Computed values

K$_{2}$CdTiO$_{4}$ (space group I$\bar{4}$) by MACE-MPA-0 (machine-learned potential) (remark: doubtful: it relaxed to a cell whose proportions differ from the given one's by over 8%) => C$_{44}$ 24.16 GPa, Poisson's ratio (Hill) 0.359, longitudinal wave velocity of the polycrystalline aggregate 4.090 km s⁻¹, speed of sound (shear waves, polycrystal) 1.917 km s⁻¹, Debye temperature from elastic constants 242.4 K
CsLiSnBr6 (space group P312) by GGA-PBEsol => C$_{44}$ 5.15 GPa, highest phonon frequency at q = 0 for the cell used in the calculation 264.0 cm⁻¹, Poisson's ratio (Hill) 0.319, longitudinal wave velocity of the polycrystalline aggregate 2.206 km s⁻¹, speed of sound (shear waves, polycrystal) 1.139 km s⁻¹, Debye temperature from elastic constants 114.0 K
GaAl$_{2}$PAs$_{2}$ (space group I$\bar{4}$m2) by PET-MAD-S 1.6 (machine-learned potential) => C$_{44}$ 54.78 GPa, Poisson's ratio (Hill) 0.248, Vickers hardness H$_{V}$ from an empirical formula 6.345 GPa, longitudinal wave velocity of the polycrystalline aggregate 5.736 km s⁻¹, speed of sound (shear waves, polycrystal) 3.319 km s⁻¹, Debye temperature from elastic constants 390.9 K
Hf2Ir (space group P4/mmm) by MACE-MPA-0 (machine-learned potential) => C$_{44}$ 57.98 GPa, Poisson's ratio (Hill) 0.380, longitudinal wave velocity of the polycrystalline aggregate 3.642 km s⁻¹, speed of sound (shear waves, polycrystal) 1.603 km s⁻¹, Debye temperature from elastic constants 201.9 K
CdHg4Te5 (space group R3m) by PET-MAD-S 1.6 (machine-learned potential) => C$_{44}$ 7.12 GPa, Poisson's ratio (Hill) 0.394, longitudinal wave velocity of the polycrystalline aggregate 2.607 km s⁻¹, speed of sound (shear waves, polycrystal) 1.091 km s⁻¹, Debye temperature from elastic constants 111.8 K
YAu5 (space group P6/mmm) by MACE-MPA-0 (machine-learned potential) => C$_{44}$ 14.87 GPa, Poisson's ratio (Hill) 0.388, longitudinal wave velocity of the polycrystalline aggregate 3.141 km s⁻¹, speed of sound (shear waves, polycrystal) 1.344 km s⁻¹, Debye temperature from elastic constants 164.3 K
Ca$_{2}$ZnAl$_{3}$ (space group R$\bar{3}$m) by MACE-MPA-0 (machine-learned potential) => C$_{44}$ 35.29 GPa, Poisson's ratio (Hill) 0.214, longitudinal wave velocity of the polycrystalline aggregate 5.962 km s⁻¹, speed of sound (shear waves, polycrystal) 3.596 km s⁻¹, Debye temperature from elastic constants 430.2 K
LiY2AuO2Te2 (space group P-4m2) by MACE-MPA-0 (machine-learned potential) => C$_{44}$ 21.88 GPa, Poisson's ratio (Hill) 0.317, longitudinal wave velocity of the polycrystalline aggregate 3.873 km s⁻¹, speed of sound (shear waves, polycrystal) 2.006 km s⁻¹, Debye temperature from elastic constants 245.7 K
Fe$_{4}$TiSi$_{3}$ (space group P4/mmm) by SevenNet-0 (machine-learned potential) => C$_{44}$ 84.98 GPa, Poisson's ratio (Hill) 0.377, longitudinal wave velocity of the polycrystalline aggregate 7.797 km s⁻¹, speed of sound (shear waves, polycrystal) 3.463 km s⁻¹, Debye temperature from elastic constants 522.2 K
ZrMnZn$_{4}$ (space group F$\bar{4}$3m) by GGA-PBEsol => C$_{44}$ 75.67 GPa, largest atomic spin magnetic moment 2.121 Bohr magnetons, Poisson's ratio (Hill) 0.246, longitudinal wave velocity of the polycrystalline aggregate 5.338 km s⁻¹, speed of sound (shear waves, polycrystal) 3.099 km s⁻¹, Debye temperature from elastic constants 422.3 K
In$_{2}$GaPAs$_{2}$ (space group P3m1) by PET-OMat-S (machine-learned potential) => C$_{44}$ 24.99 GPa, Poisson's ratio (Hill) 0.271, Vickers hardness H$_{V}$ from an empirical formula 4.303 GPa, longitudinal wave velocity of the polycrystalline aggregate 4.269 km s⁻¹, speed of sound (shear waves, polycrystal) 2.391 km s⁻¹, Debye temperature from elastic constants 265.2 K
Au$_{3}$NbS$_{3}$Te (space group R3m) by PET-OMat-S+D3(BJ) (machine-learned potential) => C$_{44}$ 21.37 GPa, highest phonon frequency at q = 0 for the cell used in the calculation 365.2 cm⁻¹, Poisson's ratio (Hill) 0.290, longitudinal wave velocity of the polycrystalline aggregate 2.842 km s⁻¹, speed of sound (shear waves, polycrystal) 1.546 km s⁻¹, Debye temperature from elastic constants 173.5 K
SrBi$_{2}$ZrO$_{6}$ (space group R3) by SevenNet-0 (machine-learned potential) => C$_{44}$ 20.95 GPa, Poisson's ratio (Hill) 0.410, longitudinal wave velocity of the polycrystalline aggregate 3.442 km s⁻¹, speed of sound (shear waves, polycrystal) 1.342 km s⁻¹, Debye temperature from elastic constants 178.6 K
Ca$_{4}$SbTe$_{2}$Cl (space group I4/mmm) by PET-MAD-S 1.6 (machine-learned potential) => C$_{44}$ 20.20 GPa, Poisson's ratio (Hill) 0.211, longitudinal wave velocity of the polycrystalline aggregate 4.226 km s⁻¹, speed of sound (shear waves, polycrystal) 2.558 km s⁻¹, Debye temperature from elastic constants 266.9 K
PtNiSi (space group P3m1) by MACE-MPA-0 (machine-learned potential) => C$_{44}$ 46.39 GPa, Poisson's ratio (Hill) 0.375, longitudinal wave velocity of the polycrystalline aggregate 4.469 km s⁻¹, speed of sound (shear waves, polycrystal) 2.001 km s⁻¹, Debye temperature from elastic constants 280.4 K
Ba$_{2}$As (space group Fm$\bar{3}$m) by GGA-PBEsol => C$_{44}$ 6.20 GPa, Poisson's ratio (Hill) 0.348, longitudinal wave velocity of the polycrystalline aggregate 2.914 km s⁻¹, speed of sound (shear waves, polycrystal) 1.407 km s⁻¹, Debye temperature from elastic constants 139.6 K
LiGaSe$_{2}$ (space group I$\bar{4}$2d) by PET-MAD-S 1.6 (machine-learned potential) => C$_{44}$ 27.68 GPa, Poisson's ratio (Hill) 0.290, longitudinal wave velocity of the polycrystalline aggregate 3.863 km s⁻¹, speed of sound (shear waves, polycrystal) 2.102 km s⁻¹, Debye temperature from elastic constants 244.1 K
Ag2CuIn (space group P4/mmm) by PET-OMAD-S (machine-learned potential) => C$_{44}$ 36.86 GPa, Poisson's ratio (Hill) 0.385
NaScIn2Cl6 (space group R3) by PET-MAD-S 1.6 (machine-learned potential) => C$_{44}$ 9.05 GPa, Poisson's ratio (Hill) 0.337, longitudinal wave velocity of the polycrystalline aggregate 2.846 km s⁻¹, speed of sound (shear waves, polycrystal) 1.411 km s⁻¹, Debye temperature from elastic constants 155.8 K
HfIrGe (space group P$\bar{6}$m2) by MACE-MPA-0 (machine-learned potential) => C$_{44}$ 48.50 GPa, Poisson's ratio (Hill) 0.346, longitudinal wave velocity of the polycrystalline aggregate 4.181 km s⁻¹, speed of sound (shear waves, polycrystal) 2.027 km s⁻¹, Debye temperature from elastic constants 265.2 K [expt.: HfIrGe (Pnma): Debye temperature = 301 K (polycrystal, calorimetric, T^3 term of low-temperature specific heat)]
RhCu$_{2}$In (space group P4/mmm) by MACE-MPA-0 (machine-learned potential) => C$_{44}$ 75.11 GPa, Poisson's ratio (Hill) 0.320, longitudinal wave velocity of the polycrystalline aggregate 4.691 km s⁻¹, speed of sound (shear waves, polycrystal) 2.415 km s⁻¹, Debye temperature from elastic constants 328.6 K
Ti$_{4}$AuSiN$_{2}$ (space group P$\bar{6}$m2) by PET-OMat-S (machine-learned potential) => C$_{44}$ 91.77 GPa, Poisson's ratio (Hill) 0.283, longitudinal wave velocity of the polycrystalline aggregate 6.336 km s⁻¹, speed of sound (shear waves, polycrystal) 3.484 km s⁻¹, Debye temperature from elastic constants 492.0 K
CaScS2 (space group P63/mmc) by PET-OMAD-S (machine-learned potential) => C$_{44}$ 55.54 GPa, Poisson's ratio (Hill) 0.261, longitudinal wave velocity of the polycrystalline aggregate 6.657 km s⁻¹, speed of sound (shear waves, polycrystal) 3.784 km s⁻¹, Debye temperature from elastic constants 467.5 K
MoGaSb (space group I4mm) by PET-OMAD-S (machine-learned potential) => C$_{44}$ 112.0 GPa, Poisson's ratio (Hill) 0.208, longitudinal wave velocity of the polycrystalline aggregate 5.559 km s⁻¹, speed of sound (shear waves, polycrystal) 3.375 km s⁻¹, Debye temperature from elastic constants 432.4 K